Computed values

Cs2 F4 In1 Rb1 (P2/m) by PBEsol -> Voigt–Reuss–Hill shear modulus 10.55 GPa, Young's modulus (Voigt–Reuss–Hill average) 28.28 GPa, Hill-averaged Poisson ratio 0.341, polycrystalline longitudinal elastic wave velocity vl 3.030 km/s, isotropic aggregate VS 1.490 km/s
As3 Cu2 P1 Y2 Zn2 (Cm), under biaxial strain of +2% in the (001) plane by GAM -> softest optical mode frequency at q = 0 (negative if unstable) 28.22 cm^-1
CsAlSeS (Ama2), +0.5% uniaxial strain along [001] by PBEsol -> softest optical mode frequency at q = 0 (negative if unstable) 28.19 cm^-1, ⟨ε∞⟩ 3.533, mean long-wavelength refractive index 1.880
Ga2 Ru1 (Fddd), at 6 GPa by PBEsol on HSE06 bands+SOC -> 300 K electron mobility averaged over x, y and z 15.71 cm²/(V s), μh (300 K, directional average) 736.3 cm²/(V s) [measured: Ga2 Ru1 (Fddd): hole mobility = 129 cm²/(V s) (polycrystal, 95% dense, 1.1e+18 carriers per cm³, 300 K, Hall mobility, Hall effect)]